formula & symmetry & case & theory & remark & result & expt. \\
\hline
Y3NiAg2 & #123 & - & DFT-PBEsol & - & density of states within about 0.2 eV of the Fermi level 0.774 states/eV per atom; shear modulus (Hill average) 32.80 GPa; Young's modulus (Hill average) 86.64 GPa; elastic constant C11 127.1 GPa; elastic constant C12 52.07 GPa; elastic constant C13 62.34 GPa & - \\
Co5Pd2 & Immm & spins ferromagnetic & DFT-r2SCAN & - & density of states within about 0.4 eV of the Fermi level 0.838 states/eV per atom; spin polarisation near the Fermi level -69.20 %; largest spin moment on one atom 2.010 μB & - \\
AlGa2NAs2 & Imm2 & - & DFT-r2SCAN & - & volume 18.1 Å³ per atom & - \\
WC-type ZrTe & - & - & r²SCAN-L & - & volume 24.3 Å³ per atom & volume 23.68 Å³/atom (diffraction) \\
C2H7N3S2 & #2 & at p = 3 GPa & DD-r²SCANH & doubtful: the cell may not be fully relaxed & computed band gap 3.01 eV & - \\
Ir3Cd7 & Im-3m & - & DFT-r2SCAN & - & volume 21.0 Å³ per atom & - \\
Ti2VMo2 & #166 & at p = 6 GPa & WC & - & computed band gap 0.00 eV & - \\
BaMg2Au3 & P4/mmm & - & PET-OMat-S (machine-learned potential) & - & shear modulus (Hill average) 20.15 GPa; Young's modulus (Hill average) 53.68 GPa; elastic constant C11 63.07 GPa; elastic constant C12 39.42 GPa; elastic constant C13 46.33 GPa; elastic constant C33 108.9 GPa & - \\
VAu6Ni & #123 & - & vdW-DF2 & - & computed band gap 0.00 eV & - \\
Mo4CuPt2Ni & Amm2 & - & MACE-MPA-0 (machine-learned potential) & - & bulk modulus 240 GPa & - \\
MgSnP2O8 & #12 & (010) in-plane biaxial strain of -1% & DFT-r2SCAN & - & volume 11.2 Å³ per atom & - \\
Sr2AgPd3Al4 & P-4m2 & - & DFT-r2SCAN & - & density of states within about 0.2 eV of the Fermi level 0.531 states/eV per atom & - \\
HfTaW2C4 & #12 & - & DFT-r2SCAN & - & volume 11.1 Å³ per atom & - \\
SrPb3 & #221 & - & DFT-PBEsol & doubtful & density of states within about 0.2 eV of the Fermi level 0.453 states/eV per atom; mean Fermi velocity 4.619 10⁵ m/s & - \\
Y5Rh2O12 & C2/m & at 8 GPa & MACE-MPA-0 (machine-learned potential) & - & volume 12.8 Å³ per atom & - \\
Cr2NiAg & P4/mmm & - & HSE03 & - & net moment 0.00 μB per atom & - \\
Cr2PdSe6 & #162 & at p = 2 GPa & MS-B86bl & - & density of states within about 0.2 eV of the Fermi level 0.385 states/eV per atom; spin polarisation near the Fermi level 29.58 %; largest spin moment on one atom 2.795 μB & - \\
Mg2Au10AlGa & P-4m2 & - & DFT-r2SCAN & - & reflectance at 589 nm 71.93 %; refractive index at 589 nm 1.570; extinction coefficient at 589 nm 3.971; refractive index at 193 nm 1.271; extinction coefficient at 193 nm 1.454 & - \\
2H-NbSe2 & P63/mmc & - & r²SCAN+D3(BJ) & doubtful: a label or description may not fit the structure that was computed & lattice constant a 3.457 Å; lattice constant c 12.89 Å; density 6.246 g/cm³ & a = 3.442 Å (2H), density 6.25 g/cm³ \\
Nb2WVS8 & #25 & - & rVV10 & - & energy of formation -1.05 eV per atom & - \\
TiMnAs & #189 & uud state & DFT-PBEsol & doubtful: the average over energy may be far from the value at the Fermi level itself, and can even change the other way & density of states within about 0.2 eV of the Fermi level 0.603 states/eV per atom & - \\
C14H24Ge2 & #12 & at p = 4 GPa & mBJ & - & computed smallest direct gap 4.961 eV & - \\
ZrGeO4 & #8 & - & MACE-MPA-0 (machine-learned potential) & without LO-TO splitting & top optical phonon 901 cm⁻¹ & ZrGeO4 (I41/a): highest zone-centre phonon 802 cm⁻¹ (powder, Raman spectroscopy) \\
Ca2CdAsSb & #36 & - & DFT-PBEsol & - & density 4.784 g/cm³; mean distance to the nearest neighbour 2.825 Å; lattice constant a 4.419 Å; lattice constant b 16.32 Å; lattice constant c 7.496 Å; mean distance from the Ca site to its first shell of neighbours 3.260 Å & - \\